Simulation summary

Within SevenNet-l3i5 (machine-learned potential), Li2ZnGeO4 in I-42m is found to have an elastic constant C44 of 56.40 GPa, a Poisson's ratio (Hill average) of 0.296, a longitudinal speed of sound in a polycrystal of 6.062 km/s, a transverse speed of sound in a polycrystal of 3.265 km/s and an elastic Debye temperature of 485.4 K.

Within PET-OMat-S (machine-learned potential), Zn2SeTe in R3m is found to have an elastic constant C44 of 20.55 GPa, a Poisson's ratio (Hill average) of 0.289, a longitudinal speed of sound in a polycrystal of 3.872 km/s, a transverse speed of sound in a polycrystal of 2.108 km/s and an elastic Debye temperature of 234.6 K.

Within PET-OMat-S (machine-learned potential), FeCu2Ga in P4/mmm is found to have an elastic constant C44 of 79.81 GPa, a Poisson's ratio (Hill average) of 0.315, a longitudinal speed of sound in a polycrystal of 5.054 km/s, a transverse speed of sound in a polycrystal of 2.627 km/s and an elastic Debye temperature of 379.4 K.

Within PET-OMat-S (machine-learned potential), Nb5Au2 in I4/mmm is found to have an elastic constant C44 of 5.94 GPa and a Poisson's ratio (Hill average) of 0.442.

Within PET-MAD-S 1.6+D3(BJ) (machine-learned potential), AsAt3 in R-3 is found to have an elastic constant C44 of 6.23 GPa and a Poisson's ratio (Hill average) of 0.229.

Within MACE-MPA-0 (machine-learned potential), Sc3Mn2Pd in P4/mmm is found to have an elastic constant C44 of 45.90 GPa, a Poisson's ratio (Hill average) of 0.290, a longitudinal speed of sound in a polycrystal of 4.498 km/s, a transverse speed of sound in a polycrystal of 2.448 km/s and an elastic Debye temperature of 312.8 K.

GaAlAsSb in P3m1 was studied in r2SCAN, where its elastic constant C44 equals 29.83 GPa, its Poisson's ratio (Hill average) equals 0.254, its Vickers hardness (empirical estimate) equals 5.391 GPa, its longitudinal speed of sound in a polycrystal equals 4.819 km/s, its transverse speed of sound in a polycrystal equals 2.768 km/s and its elastic Debye temperature equals 308.4 K.

Within SevenNet-l3i5 (machine-learned potential), Co3Ni5Sn4 in P3m1 is found to have an elastic constant C44 of 9.42 GPa, a Poisson's ratio (Hill average) of 0.453, a longitudinal speed of sound in a polycrystal of 4.015 km/s, a transverse speed of sound in a polycrystal of 1.176 km/s and an elastic Debye temperature of 166.1 K.

Nb2Ru in P-3m1 was studied in PET-OMat-S (machine-learned potential), where its elastic constant C44 equals 96.17 GPa, its Poisson's ratio (Hill average) equals 0.326, its longitudinal speed of sound in a polycrystal equals 5.815 km/s, its transverse speed of sound in a polycrystal equals 2.958 km/s and its elastic Debye temperature equals 386.1 K.

Within SevenNet-0 (machine-learned potential), CsScCdF6 in P312 is found to have an elastic constant C44 of 10.05 GPa, a Poisson's ratio (Hill average) of 0.329, a longitudinal speed of sound in a polycrystal of 3.324 km/s, a transverse speed of sound in a polycrystal of 1.679 km/s and an elastic Debye temperature of 202.5 K.

When RuGa2 (orthorhombic TiSi2 type, Fddd) is measured, the Debye temperature is 450 K (ceramic, from elastic constants, ultrasonic pulse echo). RuGa2 in P4/mmm was studied in MACE-MPA-0 (machine-learned potential), where its elastic constant C44 equals 28.12 GPa, its Poisson's ratio (Hill average) equals 0.324, its longitudinal speed of sound in a polycrystal equals 4.556 km/s, its transverse speed of sound in a polycrystal equals 2.324 km/s and its elastic Debye temperature equals 303.2 K.

Within MACE-MPA-0 (machine-learned potential), CrGa in P4/nmm is found to have an elastic constant C44 of 65.21 GPa, a Poisson's ratio (Hill average) of 0.280, a longitudinal speed of sound in a polycrystal of 4.681 km/s, a transverse speed of sound in a polycrystal of 2.588 km/s and an elastic Debye temperature of 357.9 K.

Within PBEsol, Cs2NaSbBr6 in Fm-3m is found to have an elastic constant C44 of 5.97 GPa, a Poisson's ratio (Hill average) of 0.287, a longitudinal speed of sound in a polycrystal of 2.641 km/s, a transverse speed of sound in a polycrystal of 1.445 km/s and an elastic Debye temperature of 145.6 K.

ZrTaNi2Si4 in P4mm was studied in PET-OMat-S (machine-learned potential), where its elastic constant C44 equals 118.5 GPa, its Poisson's ratio (Hill average) equals 0.258, its longitudinal speed of sound in a polycrystal equals 6.145 km/s, its transverse speed of sound in a polycrystal equals 3.511 km/s and its elastic Debye temperature equals 476.4 K.

CsHgCl3 in Pm-3m (at the lattice parameters of CsPbCl3) was studied in MACE-MPA-0 (machine-learned potential) (remark: doubtful: a control may not isolate what it is meant to, or may not be quite as described), where its elastic constant C44 equals 9.02 GPa.

ZrTa3 in Fm-3m (at the lattice parameters of TiTa3) was studied in HSE06, where its elastic constant C44 equals 73.08 GPa, its Poisson's ratio (Hill average) equals 0.367, its longitudinal speed of sound in a polycrystal equals 4.459 km/s, its transverse speed of sound in a polycrystal equals 2.041 km/s and its elastic Debye temperature equals 262.2 K.